Simulation summary

We ran revPBE+D3 on L12 FePd3 and found that its lattice constant a is 3.824 Å. Experiment gives it a = 3.854 Å (ordered AuCu3 type, 296 K, X-ray powder diffraction).

When CaCuP2O7 in P21/c, no. 14 is calculated with hybrid DFT (HSE06), the lattice constant a is 5.246 Å, the lattice constant b is 8.079 Å, the lattice constant c is 13.345 Å and the cell angle β is 111.09 degrees.

When CeS in Fm-3m is calculated with vdW-DF3-opt2, the lattice constant a is 5.651 Å. In the lab, it shows a = 5.78 Å (NaCl type).

When CdCl2-type NiCl2 in R-3m is calculated with r²SCAN+D3, the lattice constant a is 3.452 Å and the lattice constant c is 17.197 Å. In the lab, it shows a = 3.465, c = 17.304 Å (single crystal, single-crystal X-ray diffraction).

When VMoO5 in P4/n is calculated with r²SCAN+D4, the lattice constant a is 6.595 Å and the lattice constant c is 4.256 Å. As measured, it has a = 6.608, c = 4.265 Å.

When β-pyrochlore CsOs2O6 is calculated with r²SCAN0, the lattice constant a is 10.099 Å. In experiments on it, a = 10.149 Å (β-pyrochlore).

We ran r²SCANh on Ba2BiInS5 in Cmc21, no. 36 and found that its lattice constant a is 4.180 Å, its lattice constant b is 18.474 Å and its lattice constant c is 12.901 Å. Measurements on Ba2BiInS5 (Cmc21) find a = 4.253, b = 18.252, c = 12.685 Å (293 K, diffraction, on the paper's own axes).

We ran BLYP on CsBi3Se5 in Pnma, no. 62 and found that its lattice constant a is 23.827 Å, its lattice constant b is 4.340 Å and its lattice constant c is 12.907 Å. In the lab, CsBi3Se5 (Pnma) shows a = 22.74, b = 4.171, c = 12.472 Å (293 K, diffraction, on the paper's own axes).